Q: What does DFT-r2SCAN give for cubic ScNiZnAl (F-43m)?
A: The bulk modulus B_0 is 120 GPa.

Q: What does r2SCAN+rVV10 give for rhombohedral Y2Ir3Si (R-3m)?
A: The bulk modulus B_0 is 193 GPa.

Task: estimate the DFT-r2SCAN result for rhombohedral Mg3Al4C4Se (R-3m).
Answer: bulk modulus B_0 126 GPa

Task: estimate the DFT-r2SCAN result for orthorhombic NiBeSi (Pnma).
Answer: bulk modulus B_0 178 GPa

Q: What does DFT-r2SCAN give for rhombohedral Hf2B2N (R-3m)?
A: The bulk modulus B_0 is 265 GPa.

Q: What does r2SCAN+rVV10 give for BaSi2 (I41/amd)?
A: The bulk modulus B_0 is 51 GPa.
When BaSi2 (Pnma) is measured, the bulk modulus is 27.9 GPa.

Task: estimate the DFT-r2SCAN result for monoclinic Ga4V2O11 (P21/c).
Answer: bulk modulus B_0 64 GPa

Task: estimate the r2SCAN+rVV10 result for rhombohedral La2Ge2Te (R-3m).
Answer: bulk modulus B_0 63 GPa

Q: What does r2SCAN+D4 give for Bi2AlTe3 (P-3m1)?
A: The bulk modulus B_0 is 23 GPa.

Q: What does DFT-r2SCAN give for tetragonal Li4TeO5 (I4/m)?
A: The bulk modulus B_0 is 69 GPa.

Q: What does DFT-r2SCAN give for tetragonal Ba5Pd4S (P-4m2)?
A: The bulk modulus B_0 is 34 GPa.

Q: What does r2SCAN+rVV10 give for rhombohedral SrPbSe2 (R-3m)?
A: The bulk modulus B_0 is 50 GPa.

Task: estimate the DFT-r2SCAN result for orthorhombic LiC5 (Cmmm).
Answer: bulk modulus B_0 162 GPa

Task: estimate the DFT-r2SCAN result for orthorhombic AgGaTeS (Pna21).
Answer: bulk modulus B_0 55 GPa

Task: estimate the r2SCAN+U result for triclinic Ba8Fe7GaSi4O28 (P1).
Answer: bulk modulus B_0 74 GPa

Q: What does DFT-r2SCAN give for Mg2SnGeSb4 (I-4)?
A: The bulk modulus B_0 is 43 GPa.

Q: What does DFT-r2SCAN give for Si3P4 (C2/m)?
A: The bulk modulus B_0 is 18 GPa.

Q: What does r2SCAN+U give for WO3 (Fd-3m)?
A: The bulk modulus B_0 is 138 GPa.
Measurements on WO3 (P21/c) find a bulk modulus of 27 GPa.

Task: estimate the r2SCAN+rVV10 result for LiAgIn2Te4 (I-4).
Answer: bulk modulus B_0 35 GPa

Task: estimate the r2SCAN+U result for orthorhombic WMoO4 (Cmmm).
Answer: bulk modulus B_0 234 GPa

Q: What does DFT-r2SCAN give for ScVCrGa (F-43m)?
A: The bulk modulus B_0 is 90 GPa.

Q: What does DFT-r2SCAN give for MnCrN2 (P4/mmm)?
A: The bulk modulus B_0 is 248 GPa.

Task: estimate the DFT-r2SCAN result for Be10O7N2 (P3m1).
Answer: bulk modulus B_0 222 GPa

Task: estimate the DFT-r2SCAN result for Ta3NbMo2C2N4 (Pm).
Answer: bulk modulus B_0 353 GPa

Task: estimate the DFT-r2SCAN result for rhombohedral Na2Ga11O17 (R-3m).
Answer: bulk modulus B_0 121 GPa

Task: estimate the DFT-r2SCAN result for TaGeAs (P4/nmm).
Answer: bulk modulus B_0 158 GPa

Q: What does r2SCAN+rVV10 give for orthorhombic ZnBe3Se4 (Pmn21)?
A: The bulk modulus B_0 is 77 GPa.

Q: What does DFT-r2SCAN give for tetragonal RuGa3 (P42/mnm)?
A: The bulk modulus B_0 is 123 GPa.

Task: estimate the r2SCAN+rVV10 result for triclinic SbNOF6 (P-1).
Answer: bulk modulus B_0 23 GPa

Q: What does DFT-r2SCAN give for rhombohedral Mg2Re2Te5 (R-3)?
A: The bulk modulus B_0 is 16 GPa.

Task: estimate the DFT-r2SCAN result for half-Heusler NbIrGe.
Answer: bulk modulus B_0 206 GPa

Task: estimate the r2SCAN+rVV10 result for monoclinic As2Te2Se (P21/c).
Answer: bulk modulus B_0 21 GPa